Computed values

## Mo$_2$PtNi (Pmm2, No. 25), using the Mo$_2$PtAg cell parameters
PBEsol results
electron-phonon coupling constant λ: 0.474
electrons' mean free path at 300 K: 3.603 nm

## Zr$_4$GaSiC$_2$ (P-6m2, No. 187)
PBEsol results
bulk modulus: 148 GPa

## Mg$_2$CdS$_3$ (Cc, No. 9), using the Mg$_2$ZnS$_3$ cell parameters
SCAN0 results
calculated band gap: 4.94 eV

## Y4ZrScZn6 (C2/m)
HSE06 results
density of states within about 0.4 eV of the Fermi level: 0.646 states/eV per atom

## AgTl$_2$TaO$_4$ (Cm, No. 8), using the KTl$_2$TaO$_4$ cell parameters
SevenNet-l3i5 (machine-learned potential) results
remark: without LO-TO splitting
top optical phonon: 764 cm⁻¹

## TiZn (P4/nmm), on the lattice of TiAg
HISS results
density of states within about 0.2 eV of the Fermi level: 0.649 states/eV per atom

## MgIr$_2$Ga (P4/mmm, No. 123)
HSE06 results
volume: 14.0 Å³ per atom

## InAl$_4$BAs$_6$ (P3m1, No. 156)
GFN1-xTB (tight binding) results
remark: without LO-TO splitting
top optical phonon: 604 cm⁻¹

## B3 lithium chloride
PBEsol+SOC results
calculated smallest direct gap: 5.840 eV
measured: LiCl (NaCl structure, Fm-3m): band gap = 9.5 eV (approximate value)

## In$_4$N$_3$As (Pmm2, No. 25)
r2SCAN results
lowest optical phonon at the zone centre (negative if imaginary): 63.13 cm⁻¹

## ScAlN$_2$ (P-4m2, No. 115), +2% equibiaxial strain in (001)
PBEsol results
volume: 12.5 Å³ per atom

## ZnS (P3m1), +3.6% shear strain between [0001] and [1-100]
GW (G₀W₀@r2SCAN) results
calculated smallest direct gap: 3.587 eV
measured: unstrained ZnS (sphalerite, F-43m): band gap = 3.6 eV

## Ag2TeI4 (I4/m), +0.8% biaxial strain in the (100) plane
PBEsol results
energy relative to the unstrained cell: 0.387 meV/atom
mean in-plane stress, positive in tension: 0.221 GPa

## Ca2Ag2SeTeF2 (P4mm)
PBEsol results
remark: doubtful
static permittivity: 18.1

## VSnS$_2$Se$_2$ (P-3m1, No. 164), -1% equibiaxial strain in (0001)
LDA results
net moment: 0.16 μB per atom

## caesium hydride (R3m, No. 160)
PBEsol results
static permittivity: 8.8

## Pb2Hg4Se3S3 (P1), +2% biaxial strain in the (001) plane
r2SCAN results
volume: 30.1 Å³ per atom

## YScGe (P4/nmm)
r2SCAN results
energy of formation: -0.85 eV per atom

## ScRuRhGa (F-43m, No. 216)
MS0 results
density of states within about 0.2 eV of the Fermi level: 0.609 states/eV per atom
mean Fermi velocity: 4.565 10⁵ m/s

## SrCo$_2$Si$_2$ (I4/mmm, No. 139), using the SrCo$_2$Ge$_2$ cell parameters
LDA results
calculated band gap: 0.00 eV

## platinum, ε_[001] = +3%, uniaxial
OFR2 results
density of states within about 0.2 eV of the Fermi level: 1.801 states/eV per atom
mean Fermi velocity: 4.219 10⁵ m/s
Drude plasma energy (mean over directions): 8.784 eV
Drude plasma energy (in the basal plane): 8.820 eV
Drude plasma energy (along c): 8.712 eV
resistivity times mean free path, ρλ (mean over directions): 3.585 10⁻¹⁶ Ω m²
measured: unstrained Pt (Fm-3m): plasma energy = 6.6 eV (300 K, infrared Drude fit), plasma energy = 5.1 eV, plasma energy = 5.15 eV (Drude fit by eye to infrared optical constants)

## HfSnS$_2$Te$_2$ (P3m1, No. 156)
LDA results
volume: 24.9 Å³ per atom

## SnInAsSe (P3m1, No. 156)
optB86b-vdW results
volume: 29.1 Å³ per atom

## Li$_7$O$_2$I$_3$ (I4/mmm, No. 139)
r2SCAN results
mean electron mass: 0.80 electron masses